Simulation summary

## Ba2PbSnO6 (P4/mmm, no. 123)
SevenNet-0 (machine-learned potential) results
isotropic shear modulus μ (Hill approximation): 68.94 GPa
Hill-averaged Young's modulus: 172.4 GPa

## Fe2CoNi (P4/mmm, no. 123)
EAM (force field) results
remark: doubtful: it relaxed to a cell whose proportions differ from the given one's by over 8%
isotropic shear modulus μ (Hill approximation): 54.22 GPa
Hill-averaged Young's modulus: 145.8 GPa
elastic modulus C11: 177.4 GPa
elastic modulus C12: 145.9 GPa
elastic modulus C13: 146.4 GPa
elastic modulus C33: 177.7 GPa

## ZnSe
PBE+U results
isotropic shear modulus μ (Hill approximation): 27.50 GPa
Hill-averaged Young's modulus: 71.03 GPa
elastic modulus C11: 80.09 GPa
elastic modulus C12: 45.08 GPa
elastic modulus C44: 37.23 GPa
experimental value: shear modulus = 28.9 GPa (polycrystal, ultrasonic pulse-echo overlap), Young's modulus = 67.2 GPa (cubic), C11 = 90 GPa (cubic), C12 = 49.8 GPa (cubic), C44 = 44.1 GPa (298 K)

## 4H-Ag (P63/mmc)
GFN1-xTB (tight binding) results
isotropic shear modulus μ (Hill approximation): 25.39 GPa
Hill-averaged Young's modulus: 70.84 GPa
elastic modulus C11: 146.4 GPa
elastic modulus C12: 98.69 GPa
elastic modulus C13: 90.56 GPa
elastic modulus C33: 160.1 GPa
experimental value: Ag (fcc, Fm-3m): shear modulus = 30.3 GPa, Young's modulus = 75.8 GPa